crystal	symmetry	experiment	functional	remark	result
tetragonal La5Si3	No. 140	a = 7.95, c = 14.04 Å (Cr5B3 type)	HSE06+D3	-	lattice parameter a 7.879 Å; length of lattice vector c 13.484 Å
rock-salt NaF	Fm-3m	refractive index = 1.326 (single crystal, average index)	r2SCAN+D3	of the electrons alone, at long wavelengths	optical index n 1.35; birefringence magnitude 0.000
orthorhombic InVO4 (indium vanadate)	No. 63	-	r2SCAN+D4	-	stiffness matrix element C33 154 GPa; stiffness matrix element C44 49.5 GPa; stiffness matrix element C66 36.4 GPa
γ-tungsten oxide (W18O49)	-	volume = 13.16 Å³/atom (diffraction)	revPBE+D3	-	V/N 13.4 A^3/atom
orthorhombic NiLa	No. 63	formation enthalpy = -49.6 kJ/mol, or -0.257 eV/atom (CrB type)	MACE-MPA-0 (a learned potential that was trained on PBE), at its own relaxed structure and not DFT's	-	enthalpy of formation -0.34 eV atom⁻¹
orthorhombic Cu2Y	No. 74	-	DFT-LDA	-	stiffness matrix element C33 147 GPa; stiffness matrix element C44 16.4 GPa; stiffness matrix element C66 18.0 GPa
trigonal Al3Pt2	No. 164	formation enthalpy = -475 kJ/mol (quoted from the de Boer and Pretorius compilations)	optB88-vdW	-	enthalpy of formation -1.03 eV atom⁻¹
orthorhombic TaTlS3	No. 62	volume = 22.97 Å³/atom (diffraction)	HSEsol	-	V/N 22.7 A^3/atom